Simulation summary

Task: estimate the SevenNet-l3i5 (machine-learned potential) result for In2GaAlSe6 in P-6m2, hexagonal.
Answer: bulk modulus B_0 52 GPa

Task: estimate the HSE06@PBE result for Ga2AlAs3 in Imm2, orthorhombic (+1.6% [010] uniaxial strain).
Answer: computed electronic band gap 1.50 eV

Q: What does GGA-PBEsol give for Pt3Al in Pm-3m, cubic (using the Pt3In cell parameters)?
A: The bulk modulus B_0 is 153 GPa.

Q: What does GGA-PBEsol give for Li2TaNbO6 in P4/m, tetragonal?
A: The computed electronic band gap is 2.01 eV.

Task: estimate the r²SCAN result for LaSO in Cmce, orthorhombic (-0.75% [100] uniaxial strain).
Answer: atomic volume 19.5 A^3/atom
Experimentally, unstrained LaSO (Cmce) has a volume of 19.43 Å³/atom (diffraction).

Task: estimate the GGA-PBE result for TaVSe5 in Pm, monoclinic.
Answer: atomic volume 26.9 A^3/atom

Q: What does LDA give for MgBi2HfO6 in R3, rhombohedral?
A: The average electron effective mass is 0.71 m0.

Q: What does r²SCAN give for Pd4GeSi in P-6 (-0.75% biaxial strain in the (0001) plane)?
A: The density of states within about 0.4 eV of the Fermi energy is 0.209 states/eV per atom, the E_strain is 0.815 meV/atom and the mean in-plane stress (negative in compression) is -1.113 GPa.

Task: estimate the Stillinger-Weber (force field) result for CdHg4S5 in I-4m2, tetragonal.
Answer: atomic volume 25.1 A^3/atom

Task: estimate the r²SCAN result for YSc2InN4 in I4/mmm, tetragonal (remark: doubtful).
Answer: hole eff. mass (directional harmonic avg.) 0.538 m0

Q: What does GGA-PBE give for ZrCrNbN3 in Imm2, orthorhombic?
A: The magnetic moment is 0.41 Bohr magnetons per atom.

Q: What does PET-OMat-S (machine-learned potential) give for Pb3Si in P3m1, trigonal (remark: doubtful: it relaxed to a cell whose proportions differ from the given one's by over 8%)?
A: The lowest optical-branch frequency at the BZ center (negative for an imaginary mode) is 13.77 cm⁻¹.